Simulation summary

SevenNet-0 (machine-learned potential) gives Bi2TeSe (R-3m) (remark: doubtful: it relaxed to a cell whose proportions differ from the given one's by over 8%) a heat of formation of -0.15 eV atom⁻¹.
LDA gives SrPbSnTiO₆ (I4̄, No. 82) ((100) plane strained biaxially by -1.5%) a calculated band gap of 2.94 eV.
PBEsol predicts that Ni₄Bi₃Sb (P6̄m2, No. 187) has a mean atomic volume of 18.4 A^3/atom.
PBEsol gives RbBSe₃ (P2₁/c, No. 14) ((100) plane strained biaxially by +1.6%) a mean atomic volume of 26.9 A^3/atom. Experiment gives unstrained RbBSe3 (P21/c) a volume of 26.77 Å³/atom (diffraction).
PET-OMAD-S (machine-learned potential) gives Zr₂CuSe₄ (Fd3̄m, No. 227) a lowest optical-branch frequency at the BZ center (negative for an imaginary mode) of 66.83 1/cm.
TPSS gives AlN (F-43m) a Poisson's ratio (Hill) of 0.249, a hardness (Vickers, empirical estimate) of 18.30 GPa, a longitudinal sound velocity vl (polycrystalline) of 10.60 km/s, a shear sound speed (polycrystalline) of 6.130 km/s and a Debye temperature from elastic wave velocities of 923.6 K. As measured, AlN (P63mc) has a Poisson's ratio of 0.25 (ceramic, 298 K), a Vickers hardness of 1225 kgf/mm², or 12.01 GPa (approximate value), a longitudinal speed of sound of 11 km/s and a Debye temperature of 1150 K (298 K). As measured, AlN (wurtzite, P63mc) has a transverse speed of sound of 6333 m/s, or 6.333 km/s.
LDA predicts that NaKTaNbO₆ (R3, No. 146) has a c33 of 254.8 GPa, a c44 of 60.06 GPa, a Poisson's ratio (Hill) of 0.279, a longitudinal sound velocity vl (polycrystalline) of 6.293 km/s, a shear sound speed (polycrystalline) of 3.483 km/s and a Debye temperature from elastic wave velocities of 503.4 K.
SevenNet-0 (machine-learned potential) gives InAl₂GaS₆ (Cm, No. 8) (remark: doubtful: it relaxed to a cell whose proportions differ from the given one's by over 8%) a shear modulus (VRH average) of 11.66 GPa, an isotropic Young's modulus in the Voigt–Reuss–Hill (VRH) scheme of 29.20 GPa, a Poisson's ratio (Hill) of 0.252, a longitudinal sound velocity vl (polycrystalline) of 3.408 km/s, a shear sound speed (polycrystalline) of 1.961 km/s and a Debye temperature from elastic wave velocities of 226.1 K.
r2SCAN+D3(BJ) gives BiTeCl (P63mc) (-0.8% biaxial strain in the (0001) plane) a mean atomic volume of 32.6 A^3/atom.
revTPSS predicts that chalcopyrite AgGaSe₂ (+1.6% uniaxial strain parallel to [100]) has a calculated band gap of 0.43 eV. In the lab, unstrained AgGaSe2 (I-42d) shows a band gap of 1.7 eV (optical absorption edge).
MACE-MPA-0+D3(BJ) (machine-learned potential) predicts that Ga₂AlP₃ (P3m1, No. 156) ((0001) plane strained biaxially by +1.2%) has a lowest optical-branch frequency at the BZ center (negative for an imaginary mode) of 48.75 1/cm.
GFN1-xTB (tight binding) gives NaCl-type InAs ((111) plane strained biaxially by +1.6%) (remark: without LO-TO splitting) a highest Γ-point phonon frequency of 211 1/cm. In experiments on unstrained InAs (F-43m), the highest zone-centre phonon is 217 cm⁻¹ (at room temperature, by Raman scattering).
vdW-DF-cx gives RbSr₃AsSe₂ (P4/mmm, No. 123) a mean atomic volume of 35.9 A^3/atom.
MACE-MPA-0 (machine-learned potential) predicts that SrCdSnH2 (P3m1) has a heat of formation of -0.32 eV atom⁻¹.
PBE predicts that MnVO₃ (R3̄, No. 148) (remark: doubtful) has a D(E) averaged from about 0.2 eV below to about 0.2 eV above EF of 0.392 states/eV per atom and a spin polarisation of the electronic states near the Fermi level of -90.73 %.
PBEsol predicts that ordered Hf₀.₇₅Zr₀.₂₅O₂ (Amm2, No. 38) (+3% [001] uniaxial strain, lateral dimensions fixed) (remark: without LO-TO splitting) has a highest Γ-point phonon frequency of 687 1/cm.
HSE06@PBE gives GaAl₂N₃ (P3m1, No. 156) (+3% uniaxial strain parallel to [0001]) a calculated direct gap Eg,dir of 4.013 eV. Measurements on GaAl2N3 (alloy, P63mc) find a band gap of 4.87 eV (film, optical transmittance and reflectance).
MACE-MPA-0 (machine-learned potential) predicts that Sr₂Mg₃As₂O₂ (I4/mmm, No. 139) has a mean atomic volume of 18.6 A^3/atom.
PBE+U predicts that Li₃Cr₃CoO₈ (C2/m, No. 12) has a net magnetic moment μ of 0.13 μ_B/atom.
PET-OMat-S (machine-learned potential) predicts that ordered Ga₀.₅Al₀.₅N (Cm, No. 8) ((100) plane strained biaxially by -1%) has a strain energy of 2.556 meV per atom and a mean biaxial stress (tension positive) of -3.721 GPa.
MACE-MPA-0+D3(BJ) (machine-learned potential) gives WMoS3Se (P3m1) a mean atomic volume of 18.4 A^3/atom.
vdW-DF-C09 predicts that Ba₂ZrPbO₆ (P4/mmm, No. 123) has a conduction-band effective mass of 0.27 m0.
PBE+SOC predicts that ordered Sn₀.₃₇₅Si₀.₁₂₅Ge₀.₅ (Amm2, No. 38) (+1.6% uniaxial strain parallel to [001]) has a D(E) averaged from about 0.2 eV below to about 0.2 eV above EF of 0.093 states/eV per atom.
PBE+U predicts that KFe2F5 (C2/c) has a heat of formation of -2.67 eV atom⁻¹.
PBE+D3(BJ) gives body-centered tetragonal ZnO a shear sound speed (polycrystalline) of 2.442 km/s and a Debye temperature from elastic wave velocities of 352.8 K. Measurements on ZnO (P63mc) find a transverse speed of sound of 2.86 km/s (298 K) and a Debye temperature of 416 K.
r2SCAN gives ordered In₀.₂₅Ga₀.₇₅As (Amm2, No. 38) ((001) in-plane biaxial strain of +4.5%, no out-of-plane cell relaxation) a strain energy of 40.99 meV per atom and a mean biaxial stress (tension positive) of 5.504 GPa.
WC gives Sr₂HfNbO₆ (I4/m, No. 87) a heat of formation of -3.37 eV atom⁻¹.
LDA (VWN) predicts that SnSi₂Ge₃ (P3m1, No. 156) (under an applied pressure of 3 GPa) has a D(E) averaged from about 0.2 eV below to about 0.2 eV above EF of 0.072 states/eV per atom.
PW91 predicts that AgAlTe₂ (P3̄m1, No. 164) has a heat of formation of -0.20 eV atom⁻¹.
EAM (force field) gives Au₃Al (Pm3̄m, No. 221) a longitudinal sound velocity vl (polycrystalline) of 3.356 km/s, a shear sound speed (polycrystalline) of 1.316 km/s and a Debye temperature from elastic wave velocities of 172.9 K.
MACE-MPA-0 (machine-learned potential) predicts that VMn₂Al (P4/mmm, No. 123) has an energy relative to the ordered Fm3̄m structure of 31.12 meV per atom.
PET-OMat-S (machine-learned potential) gives Ga₆BAs₃Sb₄ (R3m, No. 160) a c44 of 30.18 GPa, a Poisson's ratio (Hill) of 0.240, a hardness (Vickers, empirical estimate) of 5.078 GPa, a longitudinal sound velocity vl (polycrystalline) of 4.315 km/s, a shear sound speed (polycrystalline) of 2.524 km/s and a Debye temperature from elastic wave velocities of 282.6 K.